Q: What does DFT-r2SCAN give for InAs (Pa-3)?
A: The volume is 26 Å³ per atom.
When InAs (F-43m) is measured, the volume is 27.79 Å³/atom (diffraction).

Q: What does DFT-PBEsol give for PbPr₂Sc₂O₇ (I4/mmm) (under 2 GPa pressure)?
A: The volume is 14 Å³ per atom.

Q: What does PET-MAD-S 1.6 (machine-learned potential) give for InAl3Sb3As (P3m1) (+1% biaxial strain in the (11-20) plane)?
A: The volume is 29 Å³ per atom.

Task: estimate the r2SCAN+rVV10 result for GaIn$_3$P$_2$Sb$_2$ (Pm).
Answer: volume 28 Å³ per atom

Task: estimate the DFT-r2SCAN result for V3ZnN2 (P63/mmc).
Answer: volume 11 Å³ per atom

Q: What does PET-MAD-S 1.6+D3(BJ) (machine-learned potential) give for WSSe (P3m1) (P3m1-ordered, unlike-pair fraction 13%)?
A: The volume is 19 Å³ per atom.

Task: estimate the PET-MAD-S 1.6 (machine-learned potential) result for ZnNbF6 (Fm-3m) (-0.5% biaxial strain in the (001) plane).
Answer: volume 16 Å³ per atom

Task: estimate the HSE06+D3 result for CSe$_2$ (R-3c) (at p = 1 GPa).
Answer: volume 29 Å³ per atom

Task: estimate the PET-OMAD-S (machine-learned potential) result for Y$_3$RhPd$_2$Ga$_3$ (P-62m).
Answer: volume 19 Å³ per atom

Task: estimate the PET-OMat-S (machine-learned potential) result for CoRhAl$_4$ (Cmmm).
Answer: volume 14 Å³ per atom

Task: estimate the DFT (LDA) result for LaRe2B2 (I4/mmm).
Answer: volume 17 Å³ per atom

Q: What does r2SCAN+D3(BJ)-ATM give for NbMoC$_2$ (P-6)?
A: The volume is 11 Å³ per atom.

Task: estimate the PET-OMAD-S (machine-learned potential) result for Bi2ScS4Cl (C2/m).
Answer: volume 22 Å³ per atom

Q: What does EAM (force field) give for Cu7PtAu (Imm2) (+1.6% biaxial strain in the (100) plane)?
A: The volume is 13 Å³ per atom.

Q: What does rMS-RPBEl give for NbAu$_2$ (P6/mmm) ((0001) biaxial strain, ε = +1%)?
A: The volume is 17 Å³ per atom.
As measured, unstrained NbAu2 (P6/mmm) has a volume of 16.69 Å³/atom (diffraction).

Q: What does DFT-r2SCAN give for Nb$_4$Co$_3$Ni$_3$Al$_2$ (Pm)?
A: The volume is 13 Å³ per atom.